{"compound": "ZnMgO2", "space_group": "Cm", "system": "under biaxial strain of +1.5% in the (001) plane, other dimensions fixed", "method": "LDA", "energy difference ΔE with respect to the unstrained lattice [meV atom⁻¹]": 5.025, "average in-plane normal stress (+ tensile, − compressive) [GPa]": 4.496}
{"compound": "ZnLa", "space_group": "Pm-3m", "method": "vdW-DF", "N(E) within ~0.2 eV of E_F [states/eV per atom]": 1.032, "mean Fermi velocity ⟨v_F⟩ [10⁵ m/s]": 4.246, "Hill shear modulus [GPa]": 26.16, "polycrystalline transverse sound velocity [km/s]": 2.058, "Debye temperature Θ_D from the average sound velocity [K]": 226.6}
{"compound": "ReCoCuPb", "space_group": "F-43m", "method": "PBE", "net magnetization [μB per atom]": 0.72}
{"compound": "HgNa2O2", "space_group": "I4/mmm", "system": "under biaxial strain of +2.4% in the (001) plane, other dimensions fixed", "method": "LDA", "remark": "doubtful", "harmonic mean of the directional hole effective masses [m_e]": 1.738}
{"compound": "Pb2ZrSnO6", "space_group": "Amm2", "system": "-1% biaxial strain in the (100) plane", "method": "LDA", "remark": "doubtful", "harmonic mean of the directional hole effective masses [m_e]": 0.645}
{"compound": "Ga4As3Sb", "space_group": "R3m", "method": "r2SCAN", "volume [A^3/atom]": 24.3}
{"compound": "Zn2Be2STe3", "space_group": "Cm", "method": "PET-OMAD-S (machine-learned potential)", "lowest optical phonon frequency at Γ (imaginary shown as negative) [cm^-1]": 48.98}
{"compound": "beta-GaSe", "method": "GW (G0W0@PBE)", "calculated energy gap [eV]": 1.57, "experimental value": "band gap = 2.0 eV"}
{"compound": "MnCrK2F8", "space_group": "P21/c", "method": "PBE+U", "heat of formation [eV per atom]": -3.04}
{"compound": "Cd2KRbF6", "space_group": "Fm-3m", "method": "vdW-DF2", "remark": "without LO-TO splitting", "highest-frequency Γ mode without LO–TO splitting [cm^-1]": 483}
{"compound": "Mn2Co3Ni3", "space_group": "P4mm", "method": "SevenNet-0 (machine-learned potential)", "bulk modulus [GPa]": 106}
{"compound": "TiSi3C4", "space_group": "P3m1", "system": "under uniaxial strain of -3% in the [11-20] direction", "method": "LDA", "calculated lowest direct bandgap [eV]": 0.971}
{"compound": "CdS", "space_group": "P63mc", "method": "PBE", "lowest optical phonon frequency at Γ (imaginary shown as negative) [cm^-1]": 20.59}
{"compound": "Sb4S3Te3", "space_group": "C2/m", "system": "+2% biaxial strain in the (001) plane", "method": "PBE+D3(BJ)", "volume [A^3/atom]": 28.9}
{"compound": "Hf3SiO8", "space_group": "C2/m", "method": "r2SCAN", "harmonic mean of the directional hole effective masses [m_e]": 2.323}
{"compound": "Ga3InB4O12", "space_group": "R32", "system": "under biaxial strain of -2.4% in the (0001) plane, other dimensions fixed", "method": "MACE-MPA-0+D3(BJ) (machine-learned potential)", "energy difference ΔE with respect to the unstrained lattice [meV atom⁻¹]": 20.33, "average in-plane normal stress (+ tensile, − compressive) [GPa]": -14.95}
{"compound": "TiSnS4", "system": "sheet", "method": "PBE", "remark": "doubtful: the gap is so narrow that the bands may be crossed or inverted", "calculated energy gap [eV]": 0.07}
{"compound": "Zr2C", "space_group": "R-3m", "system": "on the lattice of Ti2C", "method": "PET-OMat-S (machine-learned potential)", "lowest optical phonon frequency at Γ (imaginary shown as negative) [cm^-1]": 205.4}
{"compound": "MnNaAs", "space_group": "P4/nmm", "system": "+4.5% [110]/[001] shear strain", "method": "PBE", "calculated energy gap [eV]": 0.35}
{"compound": "zinc-blende TaC", "method": "r2SCAN", "volume [A^3/atom]": 13.9, "experimental value": "TaC (Fm-3m): volume = 11.04 Å³/atom (diffraction)"}
{"compound": "MnMgSe2", "space_group": "P-4m2", "system": "0.5 GPa", "method": "r2SCAN", "largest single-site spin moment (m_max) [Bohr magnetons]": 4.264}
{"compound": "zinc-blende AlAs", "space_group": "F-43m", "method": "PBEsol", "unit-cell edge length a [Å]": 5.680, "ρ_calc [g/cc]": 3.694, "avg. NN distance r_NN [Å]": 2.459, "shortest interatomic distance involving Al [Å]": 2.459, "experimental value": "a = 5.661 Å (zincblende, 298 K), density = 3.79 g/cm³ (298 K)"}
{"compound": "Al4N3F3", "space_group": "C2", "system": "under biaxial strain of +2% in the (001) plane", "method": "r2SCAN", "harmonic mean of the directional hole effective masses [m_e]": 2.271, "energy difference ΔE with respect to the unstrained lattice [meV atom⁻¹]": 7.531, "average in-plane normal stress (+ tensile, − compressive) [GPa]": 6.236}
{"compound": "TiSiC2", "space_group": "P63mc", "method": "PBE", "remark": "without LO-TO splitting", "highest-frequency Γ mode without LO–TO splitting [cm^-1]": 782}
{"compound": "Sc6BSnSi", "space_group": "P-6", "method": "PBEsol", "ρ_calc [g/cc]": 4.057, "avg. NN distance r_NN [Å]": 2.678, "unit-cell edge length a [Å]": 7.491, "unit-cell edge length c [Å]": 3.600, "average distance from the Sc site to its first coordination shell [Å]": 2.995}
{"compound": "PbLi8O6", "space_group": "R-3", "system": "under uniaxial strain of +1.6% in the [0001] direction", "method": "PBE0@PBE", "calculated energy gap [eV]": 4.63}
{"compound": "PtCoNi2Si4", "space_group": "Pm", "system": "-1.6% uniaxial strain along [010]", "method": "PBEsol", "N(E) within ~0.2 eV of E_F [states/eV per atom]": 0.268, "energy difference ΔE with respect to the unstrained lattice [meV atom⁻¹]": 1.009, "axial stress under uniaxial loading (tensile positive) [GPa]": -1.213}
{"compound": "Hg6S5Te", "space_group": "P3m1", "method": "Stillinger-Weber (force field)", "elastic stiffness c44 [GPa]": 19.47}
{"compound": "Mo2CuAl5", "space_group": "P4/mmm", "method": "PBE", "N(E) within ~0.2 eV of E_F [states/eV per atom]": 0.132}
{"compound": "Bi3Lu4P", "space_group": "Pm-3m", "method": "PET-MAD-S 1.6 (machine-learned potential)", "bulk modulus [GPa]": 63}
{"compound": "NbWGe2Si2", "space_group": "P4mm", "method": "PET-MAD-S 1.6 (machine-learned potential)", "volume [A^3/atom]": 14.7}
{"compound": "NbW3C4", "space_group": "P4/mmm", "method": "PBE", "ρ_calc [g/cc]": 13.51, "avg. NN distance r_NN [Å]": 2.187, "unit-cell edge length a [Å]": 3.111, "unit-cell edge length c [Å]": 8.794, "average W-site bond length (6 nearest neighbors) [Å]": 2.197}